When HfZrO4 (P-4m2) (-1% biaxial strain in the (001) plane) is calculated with GGA-PBEsol, the calculated band gap E<sub>g</sub> is 4.27 eV. When GaAl3N4 (Pm) (+3.6% uniaxial strain along [100]) is calculated with HSE06@PBE, the calculated band gap E<sub>g</sub> is 4.59 eV. In the lab, GaAl3N4 (alloy, P63mc) shows a band gap of 5.2 eV (film, doped, 295 K, photoluminescence). We ran rev-vdW-DF2 on Mo<sub>3</sub>WS<sub>4</sub>Te<sub>4</sub> (P3m1, No. 156) (-2.25% [11-20] uniaxial strain) and found that its calculated band gap E<sub>g</sub> is 0.00 eV. When Zn<sub>3</sub>S<sub>2</sub>Se (I-4m2, No. 119) is calculated with HSE06@PBE, the calculated band gap E<sub>g</sub> is 2.85 eV.